First-principles data

Task: estimate the r²SCAN result for Ti₂NbGe₆ (space group C222) (biaxial ε∥ = -1%, (010) plane).
Answer: density of states within about 0.2 eV of the Fermi energy 0.313 states/eV per atom, ΔE vs. the undeformed cell 3.666 meV atom⁻¹ and mean biaxial stress (tension positive) -3.607 GPa

Q: What does GGA-PBE give for indium trifluoride (InF₃) (space group Pm3̄m)?
A: The volume per atom is 18.4 Å^3/atom.
When InF3 (R-3c) is measured, the volume is 15.19 Å³/atom (diffraction).

Task: estimate the rev-vdW-DF2 result for WPBr (space group P-6m2).
Answer: a 3.192 angstrom, c-axis lattice parameter 12.52 angstrom, D_calc 8.861 g/cm3 and mean distance to the closest neighbouring atom 2.559 angstrom

Task: estimate the SevenNet-l3i5 (machine-learned potential) result for Ni₉GaAl₂ (space group P4/mmm).
Answer: elastic modulus C44 104.9 GPa

Task: estimate the PBE+D3(BJ) result for SnCdO₂ (space group P4mm) (external pressure of 4 GPa).
Answer: calculated energy gap 0.21 eV

Q: What does PW91 give for In₂AlP₂As (space group P3m1) (remark: doubtful: it includes the strain energy of another functional's geometry)?
A: The formation energy per atom is -0.34 eV/atom.

Q: What does revTPSS give for ordered Hf₁.₅Zr₀.₅CN (space group Pm)?
A: The density of states within about 0.2 eV of the Fermi energy is 0.243 states/eV per atom.

Task: estimate the LDA result for Ti₄VCrC₄ (space group C2/m) (biaxial ε∥ = -1.2%, (001) plane).
Answer: calculated energy gap 0.00 eV

Task: estimate the GGA-PBEsol result for ordered Ga₀.₅Al₀.₅P₀.₇₅As₀.₂₅ (space group Amm2) (remark: doubtful: the result may have an error that comes from the set-up or the analysis).
Answer: average electron effective mass 0.39 m_0

Q: What does SevenNet-l3i5 (machine-learned potential) give for Cr4S3Se3 (space group R3) (+1.6% uniaxial strain along [0001])?
A: The volume per atom is 19.0 Å^3/atom.

Task: estimate the MACE-MPA-0 (machine-learned potential) result for ScRe₆Ge₆ (space group P6/mmm) (remark: without LO-TO splitting).
Answer: ω_max(Γ) 273 cm^-1

Q: What does GFN1-xTB (tight binding) give for IrNi₃Si₄ (space group Pm) (remark: doubtful: it relaxed to a cell whose proportions differ from the given one's by over 8%)?
A: The G_VRH is 41.40 GPa, the polycrystalline Young's modulus (Hill) is 110.5 GPa, the Poisson's ratio (Voigt–Reuss–Hill average) is 0.334, the longitudinal sound speed in the polycrystalline material is 4.868 km s⁻¹, the transverse sound velocity vt of the polycrystalline aggregate is 2.430 km s⁻¹ and the Debye characteristic temperature from elastic data is 334.9 K.

Task: estimate the HSEsol result for ordered In₀.₅Ga₀.₂₅Al₀.₂₅P (space group Cm) (biaxial ε∥ = -1%, (001) plane).
Answer: calculated energy gap 2.00 eV
In experiments on unstrained In0.5Ga0.25Al0.25P (alloy, F-43m), the band gap is 2.25 eV (disordered alloy, at direct-indirect crossover composition).

Q: What does GGA-PBE give for TaSiC₂ (space group P3m1)?
A: The lowest zone-center optical phonon frequency (negative if imaginary) is 143.7 cm^-1.

Q: What does PBE+D3(BJ) give for WMoS2Se2 (space group P3m1)?
A: The lowest zone-center optical phonon frequency (negative if imaginary) is 30.61 cm^-1, the direction-averaged optical dielectric constant is 13.08 and the orientationally averaged refractive index in the long-wavelength limit is 3.617.

Q: What does rVV10 give for GeSb₂S₄ (space group R3̄m) (remark: without LO-TO splitting)?
A: The ω_max(Γ) is 345 cm^-1.

Task: estimate the r²SCAN result for AlIn3As4 (space group P-43m).
Answer: D_calc 5.173 g/cm3, mean distance to the closest neighbouring atom 2.540 angstrom, a 5.995 angstrom and average of the 4 shortest interatomic distances from the In site 2.636 angstrom

Q: What does Tersoff (force field) give for wurtzite Si₀.₅Ge₀.₅ (biaxial ε∥ = +2.4%, (101̄0) plane)?
A: The ΔE vs. the undeformed cell is 13.69 meV atom⁻¹ and the mean biaxial stress (tension positive) is 4.140 GPa.

Task: estimate the GGA-PBE result for ordered Ge₀.₂₅Si₀.₇₅ (space group Pm) (biaxial ε∥ = -1.5%, (001) plane).
Answer: average electron effective mass 0.33 m_0

Q: What does GGA-PBEsol give for Cd₅Al₃ (space group F222) (remark: doubtful)?
A: The density of states within about 0.2 eV of the Fermi energy is 0.359 states/eV per atom.

Task: estimate the GGA-PBEsol result for HfZr2TiO8 (space group Pm).
Answer: hole effective mass (harmonic mean over directions) 2.622 m_0

Task: estimate the PBE+D3(BJ) result for ordered AlP₀.₄As₀.₆ (space group R3m) (biaxial ε∥ = -1%, (0001) plane).
Answer: calculated energy gap 1.34 eV

Q: What does GGA-PBEsol give for ordered Sn₀.₇₅Si₀.₂₅ (space group P3m1)?
A: The density of states within about 0.2 eV of the Fermi energy is 0.099 states/eV per atom.

Q: What does GGA-PBEsol give for smithsonite (ZnCO3) (space group R-3c) (-1.5% biaxial strain in the (10-10) plane)?
A: The calculated minimum direct energy gap is 4.574 eV.

Task: estimate the GGA-PBEsol result for rutile-type cobaltous fluoride (using the MnF₂ cell parameters).
Answer: largest local magnetic moment (spin contribution) 2.595 μ_B
Experimentally, unstrained CoF2 (P42/mnm) has an ordered moment of 2.57 μB (for Co, at a low temperature).

Q: What does rev-vdW-DF2 give for 1T-PtSe2 (space group P-3m1) (remark: without LO-TO splitting)?
A: The ω_max(Γ) is 219 cm^-1.

Q: What does r²SCAN give for MgCdZn2O4 (space group P3m1) (+0.75% biaxial strain in the (0001) plane)?
A: The volume per atom is 13.0 Å^3/atom.

Q: What does MACE-MPA-0 (machine-learned potential) give for ordered Ca₀.₅Sr₀.₅HfO₃ (space group Amm2)?
A: The volume per atom is 14.2 Å^3/atom.

Q: What does PET-MAD-S 1.6 (machine-learned potential) give for Pb₂CdS₃ (space group P3̄m1)?
A: The formation energy per atom is -0.70 eV/atom.

Q: What does LDA give for molybdenum monocarbide (MoC) (space group P6₃/mmc)?
A: The volume per atom is 11.6 Å^3/atom.

Q: What does GGA-PBEsol give for K₄ZnP₂ (space group R3̄m) (+4.5% (0001) biaxial strain, out-of-plane dimension fixed) (remark: doubtful)?
A: The direction-averaged optical dielectric constant is 4.815.

Task: estimate the GGA-PBE result for La₂CoNi₂ (space group Cmce).
Answer: a 4.896 angstrom, unit-cell edge length b 9.834 angstrom and c-axis lattice parameter 7.890 angstrom